Computed values

formula, space group, functional, remark, result, lab value
"film of Ca4As2O(101) on Mg3Sb2(0001), fit 3", -, r2SCAN+rVV10 with HSE06 band edges, -, barrier height for holes going from Ca4As2O to Mg3Sb2 -0.711 eV; barrier height for electrons going from Mg3Sb2 to Ca4As2O 0.631 eV, -
film of InP(110) on CuGaSe2(101), -, r2SCAN+rVV10 with HSE06 band edges, -, barrier height for holes going from InP to CuGaSe2 -0.200 eV; barrier height for electrons going from CuGaSe2 to InP -0.182 eV, -
Mo(110)/LaScO3(100) interface, -, r2SCAN+rVV10 with HSE06 band edges, -, Schottky barrier Φn 1.61 eV, -
film of SrMg2As2(10-11) on CuInSe2(101), -, r2SCAN+rVV10 with HSE06 band edges, -, barrier height for holes going from SrMg2As2 to CuInSe2 0.564 eV; barrier height for electrons going from CuInSe2 to SrMg2As2 1.68 eV, -
Sn(110)/Hf2Si(101), -, r2SCAN+rVV10, -, work of interfacial separation 2.67 J/m2; shortest film–substrate distance 2.71 Å; ΔΦ (Sn relative to Hf2Si) 1.04 eV, -
Er3Si5/InGaAs2(110), -, r2SCAN meta-GGA, -, interface energy E_int 0.154 J/m2, -
Cu2ZnZr, No. 225, r2SCAN meta-GGA, -, cell volume per atom 15 A^3/atom, volume = 14.75 Å³/atom (diffraction)
P63/mmc Mg(10-11) on I41/amd Mo2N(001), -, r2SCAN+rVV10, -, work of interfacial separation 2.54 J/m2; shortest film–substrate distance 2.14 Å; ΔΦ (Mg relative to Mo2N) 0.120 eV, -
Cu(111) contact on YTaO4(010), -, r2SCAN+rVV10 with HSE06 band edges, this method failed a lab check: a barrier's change between two metals on one substrate, Schottky barrier Φn 1.03 eV; Schottky barrier Φp 4.60 eV, -
AlP(110)/SiC(110) (F-43m), -, r2SCAN+rVV10, -, work of interfacial separation 2.58 J/m2; shortest film–substrate distance 1.89 Å; interface dipole barrier -0.384 eV, -
Al(111)/YOF(0001) interface, -, r2SCAN+rVV10 with HSE06 band edges, -, Schottky barrier Φn 2.07 eV, -
"MoSe2(0001)/InP(111)B, fit 2", -, r2SCAN+rVV10, -, work of interfacial separation 0.362 J/m2; shortest film–substrate distance 3.07 Å; interface dipole barrier -0.416 eV, -